At the LDA level, MnSiSb2 [No. 156] (+3% biaxial strain in (0001), no Poisson relaxation) shows a net magnetization of 0.85 μB per atom.
According to PBE, sulfur (S) [No. 152] (remark: doubtful) has an effective mass of electrons of 1.68 m0.
According to PBE, IrSn4 [No. 68] has a volume of 23.9 Å3/atom. Experiment gives IrSn4 (I41/acd) a volume of 22.66 Å³/atom (diffraction).
At the PBEsol level, GaAl2N3 [No. 156] (P3m1 ordering, 33% unlike pairs) shows a formation energy from the elements of -1.22 eV atom⁻¹.